1. CaCuSb (P63/mmc): r2SCAN density 5.340 g/cm³, mean distance to the nearest neighbour 2.801 Å, lattice constant a 4.432 Å, lattice constant c 8.240 Å, mean distance from the Sb site to its 3 nearest neighbours 2.559 Å; vs lab value: a = 4.451, c = 8.146 Å (diffraction)
2. Sn2GeC5 (P3m1): r2SCAN density 6.075 g/cm³, mean distance to the nearest neighbour 1.898 Å, lattice constant a 3.289 Å, lattice constant c 10.80 Å, mean distance from the C site to its 4 nearest neighbours 1.991 Å
3. Ti2CSi (Pmn21): PBEsol density 4.709 g/cm³, mean distance to the nearest neighbour 2.166 Å, lattice constant a 2.954 Å, lattice constant b 6.755 Å, lattice constant c 4.801 Å, mean distance from the Ti site to its first shell of neighbours 2.343 Å
4. AgAl2B6 (P6/mmm): r2SCAN density 4.561 g/cm³, mean distance to the nearest neighbour 1.958 Å, lattice constant a 5.297 Å, lattice constant c 3.396 Å, mean distance from the Ag site to its 12 nearest neighbours 2.469 Å